With r2SCAN, we obtain for the (221) surface of Mn2Pt5Ga (Cmmm) an E_vac − E_F of 5.04 eV.
Calculations on rock-salt manganese(II) oxide with r2SCAN+U yield a mass density of 5.38 g/cm³ and an energy relative to competing phases of -60 meV/atom. In the lab, it shows a density of 5.4 g/cm³ (298 K).
Calculations on Ti2FeRh5B2 (P4/mbm, No. 127) with r2SCAN (remark: the magnetic order is undecided) yield a net spin moment of 0.37 μB per atom. As measured, it has a saturation moment per atom of 0.23 μB (5 K, at 7 T).
Calculations on the (111) surface of V3Si2O8 (Cmce) with r2SCAN yield a surface formation energy of 1.65 J/m2.
Calculations on YFe2Al (Pmma, No. 51) with r2SCAN yield a G-modulus of 55 GPa and a Young's modulus of 137 GPa.
Calculations on lithium nickel silicate (Pmn21, No. 31) with r2SCAN+U yield a mass density of 3.42 g/cm³ and an energy relative to competing phases of 34 meV/atom.
Calculations on DyThNi4(102) (Pmmm, No. 47) with r2SCAN yield an E_vac − E_F of 3.50 eV.
With diffusion Monte Carlo on cohesion (with LDA's fixed nodes), we obtain for YAlCO (P63mc, No. 186) an atomisation energy per atom calculated with diffusion QMC of 6.44 eV/atom.
With HSE06, we obtain for Li2MgBr4 (Cmmm) a computed E_g^dir of 5.84 eV and a computed energy gap including spin-orbit interaction of 5.66 eV.
Calculations on Ca2TaMoO6 (P21/c) with r2SCAN+U yield a net spin moment of 0.00 μB per atom.
Calculations on the (211) surface of Ti4GeSi7 (I212121) with r2SCAN yield a surface formation energy of 1.86 J/m2.
Calculations on Na2Mo2O7 (Cmce) with r2SCAN yield a V/N of 14.2 Å³/atom.
Calculations on Y2Si3O3N4 (P-421m, No. 113) with r2SCAN yield a formation enthalpy of -2.34 eV/atom.
With r2SCAN+DMFT at 600 K with a fixed double counting, we obtain for Mn3GaC (Pm-3m) a magnetic-ion contribution to the states at the poorer edge of the DMFT gap (0 if there is no gap or a wide band sets it) of 0.00 %.
Calculations on Y4Mg3Tl(0001) (R-3m, No. 166) with r2SCAN yield a surface formation energy of 1.13 J/m2.
Calculations on ZnPdTeO6 (P-31c, No. 163) with HSE06 yield a computed E_g^dir of 3.30 eV.
Calculations on SnGeTe2 (R-3m) with r2SCAN+rVV10 yield a first-stage gravimetric tellurium release capacity of 28.6 %.
Calculations on sodium peroxide (P-62m, No. 189) with diffusion Monte Carlo on cohesion (with LDA's fixed nodes) yield an atomisation energy per atom calculated with diffusion QMC of 3.11 eV/atom.
Calculations on strontium zirconate (Pnma, No. 62) with HSE06 yield a formation enthalpy of -3.42 eV/atom. Experiment gives it a formation enthalpy of -1768 kJ/mol, or -3.664 eV/atom (orthorhombic perovskite, powder, 298.15 K, emf third-law analysis combined with binary oxide data).
With PBEsol+DMFT at 600 K with a fixed double counting, paramagnetic, we obtain for ZrTi3 (P63/mmc, No. 194) a band gap of the paramagnetic state from DMFT of 0.0 eV, a correlation-induced mass enhancement calculated with DMFT of 1.18, a Sommerfeld parameter γ per f.u. in dynamical mean-field theory (DMFT) of 13.8 mJ/(mol K²), a largest unscreened (instantaneous) local moment along one axis within DMFT of 1.67 Bohr magnetons and a largest persistent on-site moment along one axis in the paramagnetic DMFT solution of 0.16 Bohr magnetons. In the lab, Ti0.75Zr0.25 (alloy, α (hcp), P63/mmc) shows a band gap of 0 eV (a metal, no gap).
With r2SCAN+rVV10, we obtain for Mg2SnSiAs4 (I-4) a computed E_g of 1.58 eV.
Calculations on CuZn2GaS4 (I-42m) with r2SCAN yield a G-modulus of 37 GPa and a Young's modulus of 97 GPa.
With r2SCAN, we obtain for TiCu2P(114) (I41/amd, No. 141) a surface formation energy of 1.45 J/m2.
Calculations on Cu(C4H4N2)(NO3)2·2H2O (C2/c) with Slack's formula on r2SCAN+rVV10's elastic constants yield a lattice thermal conductivity at 300 K from the Slack model of 0.4 W m-1 K-1.